DFT (PBEsol) predicts that Be2 S3 Se2 Zn3 (space group #160) has a mean atomic volume of 18.3 Å^3/atom.
DFT (PBEsol) predicts that C1 Ge2 Si3 (space group #119) (-3.6% axial strain in the [110] direction) has a mean atomic volume of 16.7 Å^3/atom.
r²SCAN+D3(BJ) gives Al3 Ga1 Ge1 Sb2 Te1 (space group #8) a mean atomic volume of 27.6 Å^3/atom.
BEEF-vdW predicts that Ga2AlP3 (space group Cmc21) has a mean atomic volume of 21.0 Å^3/atom.
MS0 gives intermetallic SrZrPt2 (space group #123) a mean atomic volume of 21.7 Å^3/atom.
optB88-vdW gives Se1 Te2 Ti3 (space group #155) a mean atomic volume of 20.5 Å^3/atom.
PET-OMAD-S (machine-learned potential) gives CaCdSi (calcium cadmium silicide) (space group #129) a mean atomic volume of 22.4 Å^3/atom.
DFT (PBEsol) gives zincblende cadmium(II) selenide (space group #216) a mean atomic volume of 28.2 Å^3/atom. In experiments on CdSe (P63mc), the volume is 28.05 Å³/atom (diffraction).
SevenNet-0 (machine-learned potential) gives ZrNbAlC (zirconium niobium aluminum carbide) (space group #186) a mean atomic volume of 16.1 Å^3/atom.
r2SCAN meta-GGA predicts that intermetallic RhNi4Al5 (space group #123) has a mean atomic volume of 12.1 Å^3/atom.
SOGGA11 predicts that Al2BP3 (space group Imm2) (+1.5% biaxial strain in the (001) plane) has a mean atomic volume of 17.4 Å^3/atom.
r²SCAN+SOC gives Mg2GaSi (magnesium gallium silicide) (space group #38) (-0.75% axial strain in the [100] direction) a mean atomic volume of 19.1 Å^3/atom.
r²SCAN+SOC gives Ca2PdCuAl4 (space group Amm2) a mean atomic volume of 19.6 Å^3/atom.
HSE06 hybrid DFT predicts that ordered Mg0.25Cd0.25Hg0.5S (space group #121) has a mean atomic volume of 25.0 Å^3/atom.
DFT-LDA predicts that ordered PbGe0.25Sn0.75 (space group #38) ((010) in-plane biaxial strain of -1.6%) has a mean atomic volume of 34.9 Å^3/atom.
SCAN+rVV10 gives SrRu3Ga2 (space group P6/mmm) (remark: doubtful) a mean atomic volume of 17.4 Å^3/atom.
DFT (PBEsol) predicts that La2Pb2SO3Cl2 (space group Pm) has a mean atomic volume of 23.2 Å^3/atom.
r2SCAN meta-GGA gives GdSnN (gadolinium tin nitride) (space group #129) (at 2 gigapascals) a mean atomic volume of 21.5 Å^3/atom.
HSE06 hybrid DFT predicts that LuMgNO (space group P4/mmm) has a mean atomic volume of 11.9 Å^3/atom.
r²SCAN0 predicts that SnHg2ZnTe4 (tin mercury zinc telluride) (space group #25) has a mean atomic volume of 35.2 Å^3/atom.
DFT-LDA predicts that intermetallic MgHf2Rh (space group #99) (at 6 gigapascals) has a mean atomic volume of 17.2 Å^3/atom.
r2SCAN meta-GGA gives hexagonal palladium monotelluride (+2.4% axial strain in the [1-100] direction) a mean atomic volume of 21.8 Å^3/atom. Experiment gives unstrained PdTe (P63/mmc) a volume of 21.17 Å³/atom (diffraction).
r²SCAN+D3(BJ)-ATM gives VNbMoP3 (space group R3) (+1.6% biaxial strain in the (0001) plane) a mean atomic volume of 14.8 Å^3/atom.
DFT (PBEsol) gives ordered Ge0.6Si0.4 (space group #141) a mean atomic volume of 21.6 Å^3/atom.